DFT results

crystal, space group, experiment, method, formation enthalpy [eV per atom]
rhombohedral YOF, R-3m, "formation enthalpy = -1235 kJ/mol (powder, 298 K, oxide melt drop solution calorimetry)", DFT (r2SCAN), -4.21
rhombohedral Rb2(SeH)I, R3m, -, r²SCAN+rVV10, -1.18
BaPb4O5, P4/n, -, HSEsol, -1.38
Pd2Te3, R-3m, -, r²SCAN+rVV10, -0.34
tetragonal ZnBe31O32, P-4m2, -, DFT (r2SCAN), -2.91
KNiOF2, P42/mmc, -, DFT (r2SCAN), -2.00
rhombohedral RhIr3Sb4Se4, R3, -, DFT (r2SCAN), -0.57
orthorhombic NOF, P2_12_12_1, -, r²SCAN+rVV10, -0.51
orthorhombic Ba4SrFeSb2O12, Aea2, -, r²SCAN+U, -2.49
Sc2MoB5, Cmcm, -, DFT (r2SCAN), -0.80
tetragonal BeSiS3, P4_2/mnm, -, DFT (r2SCAN), -0.91
triclinic Ga3Si6P3N16, P1, -, DFT (r2SCAN), -0.91
Sb2O3F3, R32, -, r²SCAN+rVV10, -1.74
KSrBiTeO6, Pc, -, DFT (r2SCAN), -1.80
tetragonal Hf5Si3, I4/mcm, Hf5Si3 (P63/mcm): formation enthalpy = -559 kJ/mol (298 K), DFT (r2SCAN), -0.74
Cu5ZnPt2O8, Immm, -, r²SCAN+U, -0.87
PdUS2, P21/c, -, DFT (r2SCAN), -1.34
Ba3La2Ge2Se4, P63/mmc, -, r²SCAN+rVV10, -1.91
orthorhombic Ca3WN3, Cmcm, -, DFT (r2SCAN), -1.08
NiO2, C2/m, -, r²SCAN+U+rVV10, -0.62
rhombohedral Sr2AlTaO6, R-3m, -, hybrid DFT (HSE06), -3.14
cubic Mn3VS4, Pm-3m, -, r²SCAN+rVV10, -1.12
monoclinic Mg2ZnSe6, P2_1/c, -, r²SCAN+rVV10, -0.80
trigonal Fe4NiPt, P3m1, -, DFT (r2SCAN), -0.10
tetragonal AgBe2BTe4, I-42m, -, DFT (r2SCAN), -0.14
monoclinic As4S3, P2_1/m, -, r²SCAN+rVV10, -0.12
tetragonal ordered BeSe0.5S0.5, I-42d, -, DFT (r2SCAN), -1.07
trigonal Th2Pt2Au2InSn, P-3m1, -, DFT-PBEsol, -0.80
hexagonal CaB2O4, P6_3, "CaB2O4 (Pbcn): formation enthalpy = -2030.9 kJ/mol (single crystal, 298 K)", DFT (r2SCAN), -2.90
tetragonal Th2Ni2InBi, I-42d, -, DFT (r2SCAN), -0.62
rhombohedral CrH3, R-3c, -, DFT (r2SCAN), 0.09
rhombohedral Ni2InO4, R-3m, -, hybrid DFT (HSE06), -1.32